When Sc6Ta5Re3N16 (space group Amm2) is calculated with PBEsol, the compression modulus is 276 GPa.
When ThW₂ (space group Fd3̄m) is calculated with r²SCAN, the compression modulus is 170 GPa.
We ran r²SCAN on ReOs₃Ir₃ (space group P6₃/m) and found that its compression modulus is 407 GPa.
We ran r²SCAN on ThFeB₄ (space group Pbam) and found that its compression modulus is 198 GPa.
When GdAsO₄ (space group P2₁/c) is calculated with r²SCAN, the compression modulus is 120 GPa.
We ran r²SCAN on MnCo₃Si₄ (space group R3) and found that its compression modulus is 229 GPa.
When ScReC2 (space group P63/mmc) is calculated with r²SCAN, the compression modulus is 289 GPa.
We ran r²SCAN on SrBe2BO4F (space group P31c) and found that its compression modulus is 165 GPa.
When PtGaSn (space group F4̄3m) is calculated with r²SCAN, the compression modulus is 118 GPa.
We ran r2SCAN+rVV10 on AlB2-type MnB2 (space group P6/mmm) and found that its compression modulus is 201 GPa. Measurements on MnB2 (P6/mmm) find a bulk modulus of 169.9 GPa (powder, X-ray diffraction in a diamond anvil cell).
When Mg₄NiRh₆As₆ (space group Im3̄m) is calculated with r²SCAN, the compression modulus is 127 GPa.
We ran r2SCAN+rVV10 on PtSbAs (space group Pbca) and found that its compression modulus is 135 GPa.
We ran r²SCAN on Ba6Sc2Te3O18 (space group Immm) and found that its compression modulus is 119 GPa.
When SnGe₆Si (space group I4̄) is calculated with r2SCAN+rVV10, the compression modulus is 72 GPa.
When Na₃Y₄AgSe₄S₄ (space group Cm) is calculated with r²SCAN, the compression modulus is 48 GPa.
We ran r2SCAN+D4 on GeSbBr (space group P3̄m1) and found that its compression modulus is 19 GPa.
When GeSb(PO₄)₃ (space group R3̄) is calculated with r²SCAN, the compression modulus is 79 GPa.
When Hf₂Nb₃Si₄ (space group Pnma) is calculated with r²SCAN, the compression modulus is 184 GPa.
When Y₁₁GeW₁₂O₄₈ (space group P1) is calculated with r2SCAN+U, the compression modulus is 107 GPa.
We ran r²SCAN on IrPdSi (space group F4̄3m) and found that its compression modulus is 229 GPa.
When CsHfReN4 (space group Pna21) is calculated with r2SCAN+rVV10, the compression modulus is 26 GPa.
When Pb8Tb18MnI18 (space group Cm) is calculated with r2SCAN+rVV10, the compression modulus is 24 GPa.
We ran r²SCAN on PdIn₂ (space group Fm3̄m) and found that its compression modulus is 90 GPa.
When Ti₃VO₆ (space group Pc) is calculated with r²SCAN, the compression modulus is 222 GPa.